Simulation summary

compound	symmetry	system	method	remark	result	experiment
Zr2TiAl3	P6_3/mmc	-	PBEsol	-	D(E) averaged from about 0.4 eV below to about 0.4 eV above E_F 0.944 states/eV per atom	-
Ga3BN2P2	P3m1	point defect Vac_{Ga}^{0} (site 2 of 3), 32-atom cell, from the pure elements	r²SCAN+D4	-	ΔE_f 0.89 eV	-
Ru5Pt	P-6m2	-	HSE06	-	D(E) averaged from about 0.2 eV below to about 0.2 eV above E_F 0.739 states/eV per atom	-
Ba4SiGe	R-3m	-	SevenNet-l3i5 (machine-learned potential)	without LO-TO splitting	ω_max(Γ) 110 1/cm	-
Nb3MoAl2C2	P3m1	(11-20) slab, 4.6 Å film	r²SCAN+SOC	doubtful: it includes the strain energy of another functional's geometry	surface energy σ 2.61 J/m^2	-
MnIr2Al4	-	(0001) film, about 13 Å thick (on the ordered crystal's own axes), with In for the outermost Al	r2SCAN	-	D(E) averaged from about 0.2 eV below to about 0.2 eV above E_F 0.369 states/eV per atom; spin polarisation in the vicinity of the Fermi level -38.30 %; maximum local spin moment 3.582 μB	-
Cd3ZnSe2Te2	Pm	neutral Cd vacancy (site 3 of 3), 32-atom cell, from the pure elements	SOGGA	doubtful: it includes the strain energy of another functional's geometry	ΔE_f 2.71 eV	-
Sc2NbPt9	P4/mmm	Ir substituting for Pt (site 2 of 4), 1 in 18	r²SCAN+rVV10	-	substitutional energy 0.78 eV	-
Mg2Cd2ZnTe5	I-4m2	-	SOGGA11-X	-	calculated maximum bandgap in the neighbourhood of the Fermi energy 3.748 eV; calculated energy gap between occupied and unoccupied states 3.748 eV	-
In3AlN4	Pmm2	neutral Li interstitial, 32-atom cell, from the pure elements	r²SCAN+D3(BJ)	doubtful	ΔE_f -0.05 eV	-
L10 CoPt	-	-	PET-OMat-S (machine-learned potential)	-	enthalpy of mixing ΔH_mix with respect to pure Fm-3m cobalt and Fm-3m platinum -102.4 meV per atom	-
In5P3S3	Pm	point defect Pb_{In} (next to 1 P and 3 S), 1 in 15	r2SCAN	-	total spin moment per cell 0.991 μB; maximum local spin moment 0.193 μB	-
B6PAs3Sb2	P3m1	neutral P vacancy, 48-atom cell, from the pure elements	HSE06	doubtful: it includes the strain energy of another functional's geometry	ΔE_f 3.90 eV	-
MgCu2GeTe4	I-42m	Pd substituting for Cu, 1 in 8	PBEsol	-	substitutional energy 0.15 eV	-
IrAg2NiAl4	Fmm2	-	SCAN+rVV10	-	D(E) averaged from about 0.4 eV below to about 0.4 eV above E_F 0.270 states/eV per atom	-
Fe3GaSi2	P6/mmm	-	WC	-	D(E) averaged from about 0.4 eV below to about 0.4 eV above E_F 0.614 states/eV per atom; spin polarisation in the vicinity of the Fermi level -52.05 %; maximum local spin moment 1.419 μB	-
LaPdGaAl2	Imm2	-	PET-MAD-S 1.6 (machine-learned potential)	without LO-TO splitting	ω_max(Γ) 308 1/cm	-
Hf2GaAl3	R-3m	Zr substituting for Hf, 1 in 8	r2SCAN	-	substitutional energy -0.32 eV	-
Cu4ZnCdGe2Se8	Amm2	-	r2SCAN	-	enthalpy of mixing ΔH_mix from the Fmm2 end members Cu2ZnGeSe4 and Cu2CdGeSe4 4.043 meV per atom	-
Sn8Si7C	P1	point defect Sn_{Si}^{0} (site 7 of 7), 32-atom cell, from the pure elements	r2SCAN	-	ΔE_f 0.31 eV	-
Cs2Hg3Ge2S8	P-1	neutral H interstitial, 30-atom cell	HSE06	-	calculated maximum bandgap in the neighbourhood of the Fermi energy 2.552 eV; calculated energy gap between occupied and unoccupied states 0.000 eV	-
Sc2Ni3Zn	P6_3/mmc	(10-10) slab, 4.3 Å film	HSE06	-	calculated bandgap energy 0.00 eV	-
AgZn3InS5	P1	-	HSE06	-	calculated maximum bandgap in the neighbourhood of the Fermi energy 2.400 eV; calculated energy gap between occupied and unoccupied states 2.400 eV	-
Hf3ZrN4	C2/c	-	OFR2	doubtful: it includes the strain energy of another functional's geometry	formation energy per atom -1.99 eV per atom	-
Hf2N2Se	Immm	point defect Bi_{Se}, 1 in 5	LDA	-	total spin moment per cell 0.949 μB; maximum local spin moment 0.196 μB	-
ZrAgZn2	P4/mmm	-	HISS	-	D(E) averaged from about 0.4 eV below to about 0.4 eV above E_F 0.430 states/eV per atom	-
1T-Ta2CS2	P-3m1	sheet, 3 layers	r²SCAN+rVV10	-	cleavage energy 0.38 J/m^2	-
tetragonal SrTiO3	-	point defect Ir_{Ti}, 1 in 8	r²SCAN+D3(BJ)-ATM	-	calculated maximum bandgap in the neighbourhood of the Fermi energy 0.962 eV; calculated energy gap between occupied and unoccupied states 0.000 eV	undoped SrTiO3 (perovskite, I4/mcm): band gap = 3.22 eV (single crystal, 8 K, photoluminescence)
Cd8ZrTi3O16	P2	-	HSE06	-	onset of the high-absorption region (α ≥ 10/μm) 4.236 eV; 589 nm reflectivity 13.25 %; 589 nm refractive index 2.145; optical constant k at λ = 589 nm 0.000; 193 nm refractive index 2.066; optical constant k at λ = 193 nm 0.976	-
Zr2HfNbSi4Bi4	I4mm	-	PBEsol	-	atomic volume 20.4 Å³/atom	-
FeCo3	P-3m1	(10-10) surface, 4.2 Å film	PBEsol	-	average nearest-neighbor distance ⟨d_NN⟩ 2.389 Å; extent of the slab's atomic coordinates along the surface normal 3.074 Å; smallest interatomic separation 2.383 Å	-
PdV2Te6	C2/m	-	r²SCAN+D3(BJ)	-	unit-cell edge length a 13.88 Å; b-axis length 3.832 Å; unit cell dimension c 8.917 Å; density 6.979 g/cm3; average nearest-neighbor distance ⟨d_NN⟩ 2.669 Å; ∠(a, c) of the conventional cell 102.2 degrees	-